Computed values

formula, symmetry, system, lab value, theory, remark, mean atomic volume [Å^3/atom]
orthorhombic TiVO₄, No. 65, -, -, GGA-PBE, -, 10.4
monoclinic YLuTa₂O₈, No. 3, -, -, MACE-MPA-0+D3(BJ) (machine-learned potential), -, 12.1
rhombohedral Nb₂CN, No. 166, -1% biaxial strain in the (10-10) plane, -, PET-OMat-S (machine-learned potential), -, 11.2
orthorhombic W₂MoO₉, No. 65, +1.2% biaxial strain in the (001) plane, -, PET-OMat-S (machine-learned potential), -, 15.9
SiSI2, C2/m, +1.5% uniaxial strain along [010], -, rVV10, -, 32.4
rhombohedral SnGeSe₂, No. 166, +1.2% uniaxial strain along [11-20], -, r²SCAN, -, 24.8
monoclinic ZrO₂, -, +1% biaxial strain in the (001) plane, unstrained ZrO2 (P21/c): volume 11.72 Å³/atom (diffraction), GGA-PBEsol, -, 11.8
rhombohedral SnSi₃O₈, No. 160, at 5 GPa, -, rigid-ion Morse (force field), -, 18.8
willemite-II Si₃N₄, No. 220, +1.5% biaxial strain in the (111) plane, "unstrained Si3N4 (P63/m): volume 10.39 Å³/atom (150 K, diffraction)", MACE-MPA-0 (machine-learned potential), -, 10.0
orthorhombic Si₂GeO₆, No. 21, -0.8% uniaxial strain along [100], -, PET-OMat-S+D3(BJ) (machine-learned potential), -, 14.7
tetragonal SiGe, No. 119, -, -, LDA, -, 16.3
rhombohedral MgCdSnGeO₆, No. 146, -3% biaxial strain in the (0001) plane, -, vdW-DF-cx, -, 11.0
KF, Fm-3m, -1% uniaxial strain along [001], unstrained KF (Fm-3m): volume 19.11 Å³/atom (diffraction), PET-OMAD-S+D3(BJ) (machine-learned potential), -, 17.8
orthorhombic Ga₂InP₂As, No. 44, -1.6% uniaxial strain along [100], -, GFN1-xTB (tight binding), -, 23.5
orthorhombic TiSiO₄, No. 65, +1.5% biaxial strain in the (001) plane, -, PET-MAD-S 1.6+D3(BJ) (machine-learned potential), -, 9.2
monoclinic CdMnTe₂, No. 8, +2.4% uniaxial strain along [010], -, GGA-PBEsol, -, 31.9
wurtzite InSb, P63mc, -1% biaxial strain in the (0001) plane, unstrained InSb (F-43m): volume 34.12 Å³/atom (diffraction), PET-OMAD-S+D3(BJ) (machine-learned potential), -, 32.9
TiGeO4, Cmmm, -, -, GGA-PBEsol, -, 9.9
zinc-blende ZnSe, F-43m, -, volume 22.55 Å³/atom (diffraction), PBE+D3(BJ), -, 22.5
trigonal EuSiCO, No. 156, -, -, GGA-PBEsol, -, 15.8
tetragonal VSi₂, No. 139, -, VSi2 (P6422): volume 12.82 Å³/atom (diffraction), LDA, -, 12.3
SnSi5, I-4m2, -2.4% uniaxial strain along [100], -, MACE-MPA-0 (machine-learned potential), -, 22.5
trigonal GaAlSb₂, No. 156, -, -, GGA-PBE, -, 30.0
rhombohedral TiNbCo₃Al₃, No. 166, -, -, r²SCAN, -, 13.3
tetragonal Sr₂ZrMnO₆, No. 123, -, -, GGA-PBE, not the ground state, 12.8
Ga3PAs2, Cm, -, -, GFN1-xTB (tight binding), -, 23.4
GaAl2Sb3, Cm, Imm2 order, -, MACE-MPA-0 (machine-learned potential), -, 29.9
monoclinic Hg₂ZnTe₃, No. 5, -, -, GGA-PBEsol, -, 28.5
tetragonal TiMo, No. 123, -, -, GGA-PBEsol, -, 15.7
tetragonal Pb₄HgSe₅, No. 139, -, -, GFN1-xTB (tight binding), -, 25.5
trigonal Be₄CrAl, No. 164, -, -, GGA-PBE, -, 9.5
hexagonal WC, No. 186, -, "WC (P-6m2): volume 10.38 Å³/atom (300 K, diffraction)", MACE-MPA-0 (machine-learned potential), -, 12.1